Calculated properties

Ca5ScIn6 (space group Immm, orthorhombic)
functional: r2SCAN meta-GGA
shear modulus μ: 23.7 GPa
modulus of elasticity in tension: 59.8 GPa
Poisson's coefficient ν: 0.26
ρ: 4.76 g/cm³
bulk modulus of elasticity: 42.0 GPa
universal anisotropy index A^U: 2.5

SrCaLa2Ni (space group P4/mmm, tetragonal)
functional: r2SCAN meta-GGA
average Bader charge of Sr: 0.77 e
average Bader charge of Ca: 1.17 e
average Bader charge of La: 0.10 e
average Bader charge of Ni: -2.13 e

SnGeO4 (space group I41md)
functional: r2SCAN meta-GGA
germanium 4p occupation number per atom: 1.0
occupied Ge 4p band centre relative to the VBM: -4.82 eV
oxygen 2p occupation number per atom: 5.0
occupied O 2p band centre relative to the VBM: -2.87 eV

Sc5Al2Sb (space group I4/mcm, tetragonal)
functional: r2SCAN meta-GGA
Im ε_inter at ħω = 3 eV: 8.8
Im ε_inter at ħω = 5 eV: 7.5

Mg2Pd5GeSi2 (space group P4/mbm, tetragonal)
functional: r2SCAN meta-GGA
N(E_F): 0.36 per eV per atom

RbAu(IO3)4 (space group C2, monoclinic)
functional: r2SCAN shifted to the HSE06 gap
RI at 589 nm (along b): 1.97
refractive index at 589 nm in a direction 3° from the a axis: 2.11
refractive index (589 nm, nearly ⊥ ab plane): 2.21

ordered YAlGe0.5Si0.5 (space group Amm2, orthorhombic)
functional: r2SCAN meta-GGA
yttrium 4d occupation number per atom: 2.2
E_F-referenced center of mass of the occupied Y 4d partial DOS: -2.37 eV
aluminum 3p occupation number per atom: 2.1
E_F-referenced center of mass of the occupied Al 3p partial DOS: -3.94 eV
germanium 4s occupation number per atom: 1.3
E_F-referenced center of mass of the occupied Ge 4s partial DOS: -8.79 eV

AcP3O9 (space group C222_1, orthorhombic)
functional: r2SCAN meta-GGA
formation energy per atom: -2.7 eV atom⁻¹

V4AuGeC2 (space group P-6m2, hexagonal)
functional: r2SCAN meta-GGA
mean Bader atomic volume of vanadium: 9.0 Å^3
mean Bader atomic volume of gold: 21.0 Å^3
mean Bader atomic volume of germanium: 18.2 Å^3
mean Bader atomic volume of carbon: 10.7 Å^3

YRhPO (space group P4/nmm, tetragonal)
functional: r2SCAN meta-GGA
yttrium 4d occupation number per atom: 1.4
E_F-referenced center of mass of the occupied Y 4d partial DOS: -4.88 eV
rhodium 4d occupation number per atom: 8.1
E_F-referenced center of mass of the occupied Rh 4d partial DOS: -3.97 eV
phosphorus 3p occupation number per atom: 3.5
E_F-referenced center of mass of the occupied P 3p partial DOS: -4.83 eV

Y3Ru8B6 (space group Fmmm, orthorhombic)
functional: r2SCAN meta-GGA
logarithmic derivative of the magnetic moment with respect to volume: 13.5
bulk modulus of elasticity: 206 GPa

YRhZn (space group P-62m)
functional: r2SCAN meta-GGA
NN Rh–Zn separation: 2.60 Å
NN Y–Rh separation: 2.89 Å

zircon-type tantalum orthoborate
functional: r2SCAN meta-GGA
NN B–O separation: 1.47 Å
NN Ta–O separation: 2.04 Å

Ag2BAsS4 (space group Pmn2_1, orthorhombic)
functional: r2SCAN meta-GGA
energy offset between the first and second valence bands: 0.00 eV

cobalt phosphoselenide (space group Pbca, orthorhombic)
functional: r2SCAN meta-GGA
EFG V_zz (Co): -2.23 ×10²¹ V/m²
Co-site field-gradient asymmetry parameter: 0.28
Co NQCC (absolute value): 22.7 MHz
frequency of the uppermost Co NQR line: 4.82 MHz
EFG V_zz (P): 9.86 ×10²¹ V/m²
P-site field-gradient asymmetry parameter: 0.11

ScMoCr4 (space group F-43m, cubic)
functional: r2SCAN meta-GGA
closest Cr–Cr contact distance: 2.43 Å
NN Mo–Cr separation: 2.86 Å
NN Sc–Cr separation: 2.86 Å

Cu3AsO4 (space group I-42m, tetragonal)
functional: HSE06 with spin–orbit coupling
effective mass of electrons: 0.31 m0

KIn2UBr8 (space group P2/m, monoclinic)
functional: r2SCAN+rVV10
volume: 36 A^3/atom

Eu2RhSbO7 (space group Imma)
functional: r2SCAN meta-GGA
volume: 13 A^3/atom

La2Pd3PtGa2 (space group P3m1, trigonal)
functional: r2SCAN meta-GGA
Im ε_inter at ħω = 3 eV: 10
Im ε_inter at ħω = 5 eV: 7.8

alpha′-Ag3In
functional: r2SCAN meta-GGA
shear modulus μ: 18.8 GPa
modulus of elasticity in tension: 52.8 GPa
Poisson's coefficient ν: 0.40
ρ: 9.92 g/cm³
bulk modulus of elasticity: 91.7 GPa
universal anisotropy index A^U: 7.0
expt.: Ag3In (alloy, P63/mmc): Young's modulus 82.3 GPa (303 K, nanoindentation)

Hf2RuAl3 (space group P6_3/mmc, hexagonal)
functional: r2SCAN meta-GGA
total magnetic moment per atom: 0.1 μB per atom

La2Ru2B2C (space group C2/m, monoclinic)
functional: r2SCAN meta-GGA
lightness in the CIE L*a*b* color space: 71
redness (a*): 0.00
b*: -2
CIELAB chroma: 2

Gd2PuO6 (space group P-3m1, trigonal)
functional: r2SCAN meta-GGA
effective mass of electrons in the (001) plane: 33 m0
m_e*[001]: 35 m0